First-principles data

As measured, YP (Fm-3m) has a volume of 22.57 Å³/atom (diffraction).
Task: estimate the PBEsol result for YP [I4/mmm].
Answer: V/N 22.0 A^3/atom

Task: estimate the r2SCAN result for HfZr7N8 [C2/m, no. 12].
Answer: V/N 12.0 A^3/atom

Task: estimate the PBEsol result for Si2GeO6 [C222].
Answer: V/N 14.9 A^3/atom

Q: What does PBEsol give for LiAgCl2 [Pmmn, no. 59]?
A: The V/N is 18.6 A^3/atom.

In experiments on Ag (Fm-3m), the volume is 17.05 Å³/atom (293 K, diffraction).
Q: What does MACE-MPA-0 (machine-learned potential) give for Ag [Fm-3m]?
A: The V/N is 18.0 A^3/atom.

Experiment gives Ge (Fd-3m) a volume of 22.63 Å³/atom (diffraction).
Task: estimate the GFN1-xTB (tight binding) result for diamond-cubic Ge.
Answer: V/N 24.4 A^3/atom

Q: What does PBE give for AlBN2 [P3m1, no. 156]?
A: The V/N is 8.3 A^3/atom.

Task: estimate the PBE result for Mo4W2CoIr [Pm].
Answer: V/N 15.2 A^3/atom

Task: estimate the LDA result for PbTl2GeTe2 [R3m, no. 160].
Answer: V/N 33.7 A^3/atom

Measurements on LiAlO2 (P41212) find a volume of 10.52 Å³/atom (diffraction).
Task: estimate the rigid-ion Morse (force field) result for layered α-LiAlO2.
Answer: V/N 7.9 A^3/atom

Q: What does PBE give for RuIr [R-3m, no. 166]?
A: The V/N is 14.2 A^3/atom.

Experimentally, LiNbO3 (R3c) has a volume of 10.63 Å³/atom (293 K, diffraction).
Q: What does PBEsol give for ferroelectric LiNbO3 [R3c]?
A: The V/N is 10.5 A^3/atom.